When AlN (P63mc) is measured, the volume is 10.43 Å³/atom (diffraction). wurtzite AlN in P63mc was studied in PBEsol+D3(BJ), where its atomic volume equals 10.3 Å^3/atom. Mo1 Se1 Te1 in P6_3mc (+1% biaxial strain parallel to (0001)) was studied in rev-vdW-DF2, where its atomic volume equals 23.3 Å^3/atom. Experiment gives YTaO4 (P2/c) a volume of 12.22 Å³/atom (diffraction). yttrium tantalate (YTaO4) in C2/m was studied in GGA-PBE, where its atomic volume equals 15.5 Å^3/atom. Experimentally, NaCl (Fm-3m) has a volume of 22.19 Å³/atom (diffraction). Within GGA-PBEsol, rock-salt NaCl in Fm-3m is found to have an atomic volume of 22.0 Å^3/atom. ordered PtSe1.5Te0.5 in P3m1 (-2.4% biaxial strain parallel to (0001)) was studied in rev-vdW-DF2, where its atomic volume equals 21.4 Å^3/atom. Within PET-OMAD-S+D3(BJ) (machine-learned potential), normal spinel Mg2SnO4 in Fd-3m (at 5 GPa) is found to have an atomic volume of 10.7 Å^3/atom. In the lab, Ge (Fd-3m) shows a volume of 22.63 Å³/atom (298 K, diffraction). Within Tersoff (force field), lonsdaleite germanium (starting from the lonsdaleite prototype) is found to have an atomic volume of 22.6 Å^3/atom. ordered InP0.75Sb0.25 in Amm2 (under uniaxial strain of +1.2% in the [010] direction) was studied in GFN1-xTB (tight binding), where its atomic volume equals 28.3 Å^3/atom. C5 Mo1 Nb2 Ta2 in R-3m (+2% biaxial strain parallel to (0001)) was studied in GGA-PBE, where its atomic volume equals 11.3 Å^3/atom. ordered PtNi3Ge0.5Si3.5 in Pm (-1% biaxial strain parallel to (001)) was studied in GGA-PBE, where its atomic volume equals 13.1 Å^3/atom. Within PET-MAD-S 1.6+D3(BJ) (machine-learned potential), Al1 As5 Ga3 Tl1 in R3m is found to have an atomic volume of 23.9 Å^3/atom. Within DFT-LDA, H1 I2 Rb3 in P4/mmm is found to have an atomic volume of 43.8 Å^3/atom. Within GGA-PBEsol, ordered Ta0.2Nb0.8N in Amm2 is found to have an atomic volume of 10.6 Å^3/atom. ordered Sr0.5Ca0.5SnO3 in Imm2 was studied in rigid-ion Morse (force field), where its atomic volume equals 12.9 Å^3/atom. Within GFN1-xTB (tight binding), WMoS4 in R3m (+1.5% uniaxial strain along [1-100]) (remark: doubtful: it relaxed to a cell whose proportions differ from the given one's by over 8%) is found to have an atomic volume of 17.3 Å^3/atom. Within PBE+D3(BJ), ordered ScSbSe1.5Te1.5 in Cm is found to have an atomic volume of 26.1 Å^3/atom. Al3 Ga1 N6 Sc2 in Cm (under uniaxial strain of +2% in the [001] direction) was studied in SevenNet-l3i5 (machine-learned potential), where its atomic volume equals 12.2 Å^3/atom. hexagonal Sb4GeTe7 in P-3m1 was studied in r²SCAN+rVV10, where its atomic volume equals 31.8 Å^3/atom. Experiment gives unstrained BaTiO3 (Pm-3m) a volume of 12.89 Å³/atom (diffraction). Within GGA-PBE, cubic BaTiO3 in Pm-3m (-0.8% uniaxial strain along [110]) is found to have an atomic volume of 13.0 Å^3/atom. rock-salt lanthanum bismuthide was studied in PBE+D4, where its atomic volume equals 35.9 Å^3/atom. Within MACE-MPA-0 (machine-learned potential), CaAgO2 in Cmme is found to have an atomic volume of 13.8 Å^3/atom. Measurements on SiO2 (P3221) find a volume of 12.56 Å³/atom (298 K, diffraction). silica (SiO2) in I4_1/amd was studied in r²SCAN, where its atomic volume equals 8.5 Å^3/atom. When unstrained ScN (Fm-3m) is measured, the volume is 11.39 Å³/atom (diffraction). Within WC, rock-salt scandium nitride (under uniaxial strain of +1.5% in the [001] direction) is found to have an atomic volume of 11.3 Å^3/atom. ordered AlAs0.75Sb0.25 in R3m was studied in GGA-PBE, where its atomic volume equals 25.1 Å^3/atom. Within GFN1-xTB (tight binding), ordered Hf0.25Ti0.75O2 in P-4m2 (-1% biaxial strain parallel to (100)) is found to have an atomic volume of 10.8 Å^3/atom. Measurements on unstrained AgCl (Fm-3m) find a volume of 21.33 Å³/atom (diffraction). Within DFT-LDA, rock-salt silver chloride in Fm-3m (under uniaxial strain of +1.5% in the [001] direction) is found to have an atomic volume of 19.6 Å^3/atom. Within r²SCAN, ordered Sn0.25Si0.75C in Amm2 (under uniaxial strain of +1.6% in the [100] direction) is found to have an atomic volume of 11.8 Å^3/atom. Ni2 Pt1 in P2/m (+0.5% biaxial strain parallel to (001)) was studied in GGA-PBEsol, where its atomic volume equals 12.2 Å^3/atom. Mo1 O9 Te2 in P-3m1 (under an applied pressure of 10 GPa) was studied in PET-OMAD-S (machine-learned potential), where its atomic volume equals 13.7 Å^3/atom. Measurements on unstrained CoSi2 (Fm-3m) find a volume of 12.87 Å³/atom (diffraction). CaF2-type cobalt disilicide (under uniaxial strain of -1% in the [111] direction) was studied in GFN1-xTB (tight binding), where its atomic volume equals 13.6 Å^3/atom. Mo2SSe3 in P3m1 (+2% biaxial strain in the (0001) plane) was studied in rev-vdW-DF2, where its atomic volume equals 20.4 Å^3/atom. Within r²SCAN+D3(BJ), Au1 Cs3 Te1 in P6_3/mmc is found to have an atomic volume of 61.0 Å^3/atom.